First-principles data

Calculations on tetragonal NdRh2Ge2 (space group I4/mmm) with PBEsol+SOC yield a net magnetic moment μ of 0.69 μB per atom. When it is measured, the saturation moment per atom is 0.518 μB (in a saturating field, 4.2 K, extraction magnetometry).
Calculations on In$_2$GaP$_2$Sb (space group Cm, #8) with r2SCAN+SOC (remark: doubtful: the gap is so narrow that the bands may be inverted) yield a directional harmonic mean hole mass ⟨1/m$_h$*⟩⁻¹ of 0.081 m₀.